Computed values

## FeSc(AsO4)2 [I-4m2]
r2SCAN+U results
cell volume per atom: 11.2 A^3/atom

## Ta4RhC2 (tantalum rhodium carbide) [Cmcm]
r2SCAN meta-GGA results
cell volume per atom: 13.8 A^3/atom

## YMgNi2Ge2 [P-3m1]
r2SCAN meta-GGA results
cell volume per atom: 16.3 A^3/atom

## 2H-cuprous ferrite
r2SCAN+U results
cell volume per atom: 11.4 A^3/atom
expt.: volume 11.42 Å³/atom (diffraction)

## intermetallic Ag6Zn3In [P2_1/m]
r2SCAN meta-GGA results
cell volume per atom: 16.7 A^3/atom

## FeScO2Cl2 [Pmm2]
r2SCAN+U+rVV10 results
cell volume per atom: 17.4 A^3/atom

## VFeAs2 (vanadium iron arsenide) [Pmc2_1]
r2SCAN meta-GGA results
cell volume per atom: 15.5 A^3/atom

## intermetallic Mg6In2Al [C2/c]
r2SCAN meta-GGA results
cell volume per atom: 22.1 A^3/atom

## Zr6ZnS2 [Pnnm]
r2SCAN meta-GGA results
cell volume per atom: 19.5 A^3/atom

## intermetallic CrMnGa [I4mm]
r2SCAN meta-GGA results
cell volume per atom: 14.3 A^3/atom

## Cu3RuO6 [R-3]
r2SCAN+U results
cell volume per atom: 10.3 A^3/atom

## Ca2Au4Zn3Ge [P-4m2]
r2SCAN meta-GGA results
cell volume per atom: 20.2 A^3/atom